Calculated properties

Task: estimate the DFT (PBEsol) result for HfTiV2N4 (R3m).
Answer: heat of formation -1.5 eV/atom

Q: What does TPSSh give for sillimanite (Al2SiO5) (Pnma)?
A: The calculated widest DOS gap near the Fermi level E_F is 6.386 eV and the calculated electronic gap between occupied and empty levels is 6.386 eV.
In experiments on Al2SiO5 (Pnma), the band gap is 9.1 eV (single crystal, XPS valence edge plus core-level electron energy loss onset).